DFT results

At the PBEsol level, Ga2RhLa [No. 65] shows a bulk modulus of 98 GPa.

According to r2SCAN, Mg2ZrSn [P4/nmm] has a bulk modulus of 58 GPa.

According to r2SCAN+rVV10, beta-Ti3Au [Pm-3n] has a bulk modulus of 149 GPa.

At the r2SCAN level, MgHgO2 [R-3m] shows a bulk modulus of 107 GPa.

According to PBEsol, Y8TiN6 [R-3] has a bulk modulus of 105 GPa.

According to r2SCAN+rVV10, Bi4Hf5 [No. 193] has a bulk modulus of 105 GPa.

According to LDA, D023-Ga3Zr has a bulk modulus of 117 GPa.

At the r2SCAN level, CdBeSi2P4 [No. 82] shows a bulk modulus of 90 GPa.

As measured, Sc4C3 (I-43d) has a bulk modulus of 157 GPa. According to r2SCAN, Sc4C3 [No. 220] has a bulk modulus of 119 GPa.

At the r2SCAN level, PdBaAs [No. 198] shows a bulk modulus of 65 GPa.

According to r2SCAN, K4Fe2O5 [P21/c] has a bulk modulus of 53 GPa.

According to r2SCAN, Sn3Zn2O8 [No. 212] has a bulk modulus of 115 GPa.

According to r2SCAN, TiSc4N5 [No. 87] has a bulk modulus of 229 GPa.

According to r2SCAN, Bi2Ca2Sr2O [No. 139] has a bulk modulus of 45 GPa.

According to r2SCAN+rVV10, Ga4Se3 [Pnnm] has a bulk modulus of 37 GPa.

At the r2SCAN level, Y2Ba2O5 [No. 55] shows a bulk modulus of 86 GPa.